Computed values

When SnGeSeTe (R3m) (+2% uniaxial strain along [0001]) is calculated with MACE-MPA-0 (machine-learned potential) (remark: without LO-TO splitting), the highest optical phonon frequency at Γ is 172 1/cm.
Experimentally, CdTe (F-43m) has a highest zone-centre phonon of 141 cm⁻¹ (Raman scattering). We ran PET-MAD-S 1.6 (machine-learned potential) on wurtzite CdTe (P63mc) (remark: without LO-TO splitting) and found that its highest optical phonon frequency at Γ is 142 1/cm.